When CdPb3Se4 (C2/m, monoclinic) ((100) biaxial strain, ε∥ = +3%, ε⊥ = 0) is calculated with DFT-r2SCAN, the conduction-band effective mass is 0.22 m_0.
We ran MACE-MPA-0 (machine-learned potential) on PtKS6I (P312, trigonal) and found that its elastic stiffness coefficient c44 is 5.82 GPa.
We ran DFT-r2SCAN on SnGe2Si5 (P3m1, trigonal) and found that its calculated electronic band gap is 0.00 eV.
We ran DFT-PBEsol on Ta2O5 (Pmmn) (-3% uniaxial strain along [001]) and found that its conduction-band effective mass is 0.39 m_0.
We ran PBE+D3(BJ) on MoW3Se8 (Imm2, orthorhombic) ((010) in-plane biaxial strain of +0.8%) and found that its lattice parameter along the a axis is 3.307 Å, its cell parameter along the b axis is 25.46 Å, its c lattice constant is 5.728 Å, its volumetric mass density is 8.810 g cm⁻³, its average nearest-neighbour interatomic distance is 2.538 Å and its shortest bond length from W to its first coordination sphere is 2.534 Å.
We ran PBE+D3(BJ) on PSe (P-3m1) (+0.75% uniaxial strain along [11-20]) and found that its lattice parameter along the a axis is 3.586 Å, its c lattice constant is 20.71 Å, its volumetric mass density is 4.726 g cm⁻³, its average nearest-neighbour interatomic distance is 2.504 Å, its shortest bond length from P to its first coordination sphere is 2.351 Å and its longest P–neighbour distance in the first coordination sphere is 2.655 Å.
When MnMgF4 (Cmmm, orthorhombic) (+3% uniaxial strain parallel to [010]) is calculated with LAK, the maximum local spin moment is 4.633 μ_B.
In experiments on PtNi (disordered, Fm-3m), the saturation moment per atom is 0.25 μB (disordered, vibrating sample magnetometer). We ran DFT-r2SCAN on L10 PtNi and found that its net magnetization is 0.63 μB/atom.
We ran DFT-PBEsol on Ga5P2As2Sb (I-4m2, tetragonal) ((001) biaxial strain, ε∥ = +3.6%, ε⊥ = 0) and found that its average nearest-neighbour interatomic distance is 2.494 Å, its shortest bond length from As to its first coordination sphere is 2.511 Å and its longest As–neighbour distance in the first coordination sphere is 2.511 Å.
When GeSi3O8 (P2/m, monoclinic) (at the lattice parameters of SnSi3O8) is calculated with MACE-MPA-0+D3(BJ) (machine-learned potential), the incompressibility is 191 GPa.
We ran MS2 on MoW3Te8 (Pm, monoclinic) ((001) in-plane biaxial strain of +3%) and found that its electronic density of states near the Fermi level (within about 0.4 eV) is 0.334 states/eV per atom.
When VFeSb (F-43m) is calculated with DFT-PBEsol, the frequency of the lowest Γ-point optical mode (negative values denote imaginary frequencies) is 223.1 1/cm.
When Na2SeO (P6_3mc, hexagonal) is calculated with DFT-PBEsol, the frequency of the lowest Γ-point optical mode (negative values denote imaginary frequencies) is -83.77 1/cm.
We ran MACE-MPA-0 (machine-learned potential) on Mg2Sb3AsO12 (Cmm2) (remark: without LO-TO splitting) and found that its highest-frequency Γ mode without LO–TO splitting is 764 1/cm.
When SnSi6Ge7 (R3, rhombohedral) ((0001) biaxial strain, ε∥ = +1.6%, ε⊥ = 0) is calculated with DFT-PBEsol, the conduction-band effective mass is 0.13 m_0.
When Co8MoNb2Ti (P-4m2, tetragonal) ((100) in-plane biaxial strain of -2%) is calculated with PET-OMat-S (machine-learned potential), the energy difference ΔE with respect to the unstrained lattice is 12.93 meV per atom and the average in-plane stress (tensile positive) is -8.799 GPa.
When PtAg3 (Pm-3m, cubic) ((001) in-plane biaxial strain of +1.5%) is calculated with MS2 (remark: doubtful), the electronic density of states near the Fermi level (within about 0.2 eV) is 0.287 states/eV per atom.
When Cr2Cs3F9 (P6_3/mmc, hexagonal) is calculated with PBE+U, the formation energy from the elements is -3.11 eV/atom.
When FeCuSeTe (Pmm2, orthorhombic) (at the lattice parameters of MnFeSeTe) is calculated with r²SCAN+rVV10, the electronic density of states near the Fermi level (within about 0.2 eV) is 0.620 states/eV per atom, the mean carrier speed at the Fermi energy is 3.147 10⁵ m/s, the spin polarisation of the electronic states near the Fermi level is -42.74 % and the maximum local spin moment is 3.093 μ_B.
We ran DFT-PBEsol on AlGa2ScN4 (P-42m, tetragonal) ((001) in-plane biaxial strain of -0.5%) and found that its strain perpendicular to the (001) plane is 0.625 %.
When CdMgS2 (R3m) is calculated with HSE06@PBE, the calculated electronic band gap is 2.76 eV.
When PbSiC2 (R3m, rhombohedral) ((0001) in-plane biaxial strain of -3%) is calculated with DFT-PBE, the energy difference ΔE with respect to the unstrained lattice is 27.92 meV per atom, the average in-plane stress (tensile positive) is -10.90 GPa and the hole effective mass (harmonic mean over directions) is 0.393 m_0.
We ran DFT-PBEsol on RuBiO3 (R3c, rhombohedral) and found that its cell volume per atom is 11.8 Å³/atom.
Measurements on unstrained AlNi (CsCl type, Pm-3m) find a = 2.88 Å (298 K). Measurements on unstrained AlNi (B2, Pm-3m) find a density of 5.9 g/cm³. We ran DFT-PBE on B2 AlNi (Pm-3m) (+4.5% biaxial strain in the (111) plane) and found that its lattice parameter along the a axis is 2.963 Å, its volumetric mass density is 5.481 g cm⁻³, its average nearest-neighbour interatomic distance is 2.459 Å, its shortest bond length from Ni to its first coordination sphere is 2.459 Å, its longest Ni–neighbour distance in the first coordination sphere is 2.601 Å and its strain perpendicular to the (111) plane is -1.831 %.
Experiment gives unstrained MnO2 (P42/mnm) a volume of 9.25 Å³/atom (diffraction). We ran DFT-r2SCAN on manganese dioxide (MnO2) (P4_2nm, tetragonal) ((001) in-plane biaxial strain of +1.5%) and found that its cell volume per atom is 9.4 Å³/atom.
When titanium monosilicide (TiSi) (Cmmm, orthorhombic) ((100) in-plane biaxial strain of -1.2%) is calculated with DFT-r2SCAN, the electronic density of states near the Fermi level (within about 0.2 eV) is 0.511 states/eV per atom.
When Ni4ZrSrP4 (C2/m, monoclinic) ((100) biaxial strain, ε∥ = -1.5%, ε⊥ = 0) is calculated with PET-OMat-S (machine-learned potential), the energy difference ΔE with respect to the unstrained lattice is 6.076 meV per atom and the average in-plane stress (tensile positive) is -4.852 GPa.
When an atomically thin sheet of In4Te2SeS (uniaxial ε = -1.5% along the shortest lattice translation) is calculated with DFT (LDA) (remark: doubtful), the E_vac − E_VBM is 5.40 eV.
In the lab, SnTe (Fm-3m) shows a shear modulus of 19.7 GPa (ultrasonic pulse echo), a Young's modulus of 51.2 GPa (ultrasonic pulse echo), a C11 of 109.3 GPa (298 K), a C12 of 7.5 GPa (298 K), a C44 of 11.33 GPa (rock salt, 300 K) and a Poisson's ratio of 0.267 (isotropic average of measured elastic constants). When rock-salt tin telluride is calculated with WC, the G_VRH is 31.67 GPa, the E_VRH is 78.02 GPa, the elastic stiffness coefficient c11 is 138.8 GPa, the elastic stiffness coefficient c12 is 3.26 GPa, the elastic stiffness coefficient c44 is 17.96 GPa and the polycrystalline Poisson's ratio ν (Hill average) is 0.232.
We ran DFT-PBEsol on RuFe2Pd (P4/mmm) (remark: not the ground state) and found that its frequency of the lowest Γ-point optical mode (negative values denote imaginary frequencies) is 127.6 1/cm.
We ran DFT-PBE on Mg5Hg2SeTe6 (Imm2) and found that its hole effective mass (harmonic mean over directions) is 0.494 m_0.
As measured, Sr2NiWO6 (I4/m) has a volume of 12.22 Å³/atom (diffraction). We ran PET-OMat-S (machine-learned potential) on strontium nickel tungstate (Sr2NiWO6) (I4/m, tetragonal) and found that its cell volume per atom is 12.8 Å³/atom.